First-principles data

rock-salt GeSe [Fm-3m], -1.5% biaxial strain in the (001) plane | GGA-PBEsol | computed E_gap: 0.00 eV [experiment: unstrained GeSe (orthorhombic, Pnma): band gap = 1.14 eV (single crystal)]
monoclinic ordered Si0.25Ge1.75Mo [Pm], -0.5% equibiaxial strain in (001) | rev-vdW-DF2 | mean density of states in a window of roughly ±0.4 eV centred on E_F: 0.149 states/eV per atom | strain energy per atom: 0.730 meV atom⁻¹ | average of the two in-plane principal stresses (tension taken as positive): -1.647 GPa
Ta3Nb5N8 [P3m1], +0.5% uniaxial strain along [0001] | r²SCAN | average lateral strain: -0.083 %
anti-CdCl2-type Cs2O [R-3m], P = 6 GPa | r²SCAN | cell volume per atom: 27.0 Å³ per atom [experiment: Cs2O (R-3m) at ambient pressure: volume = 33.10 Å³/atom (diffraction)]
tetragonal FePtNi3 [I4mm] | EAM (force field) | VRH shear modulus G: 44.14 GPa | polycrystalline Young's modulus (Hill): 121.5 GPa | elastic stiffness c11: 243.1 GPa | elastic stiffness c12: 117.9 GPa | elastic stiffness c13: 161.4 GPa | elastic stiffness c33: 158.3 GPa
Mo | LDA | mean density of states in a window of roughly ±0.2 eV centred on E_F: 0.620 states/eV per atom | average Fermi velocity: 8.178 10⁵ m/s
InH2F [P4/mmm] | GGA-PBEsol | a-axis length: 3.766 Å | unit cell dimension c: 4.302 Å | ρ: 3.697 g/cm³ | mean nearest-neighbor separation: 1.950 Å | smallest first-neighbour distance of indium: 1.883 Å | first-shell In bond distance (max.): 1.883 Å
tetragonal Na4MnN2S [P4/mmm] | LDA (remark: doubtful: it includes the strain energy of another functional's geometry) | formation energy per atom: -0.60 eV per atom
tetradymite-type Sb2SeTe2 [R-3m], +1.6% equibiaxial strain in (0001) | vdW-DF-C09 | cell volume per atom: 31.2 Å³ per atom [experiment: unstrained Sb2SeTe2 (R-3m): volume = 30.32 Å³/atom (302 K, diffraction)]
tetragonal Au8O3S [P-42m] | PW91 | computed E_g (direct): 0.456 eV
KCl, -1.2% equibiaxial strain in (001) | GGA-PBE | ρ: 1.943 g/cm³ | mean nearest-neighbor separation: 3.153 Å | smallest first-neighbour distance of potassium: 3.153 Å | first-shell K bond distance (max.): 3.205 Å | strain perpendicular to the (001) plane: 0.426 % [experiment: unstrained KCl (Fm-3m): density = 1.988 g/cm³ (single crystal, given as specific gravity)]
TaNbV2N4 [Pmm2], +1% biaxial strain in the (001) plane | GGA-PBEsol | first-shell N bond distance (max.): 2.171 Å | strain perpendicular to the (001) plane: -0.565 %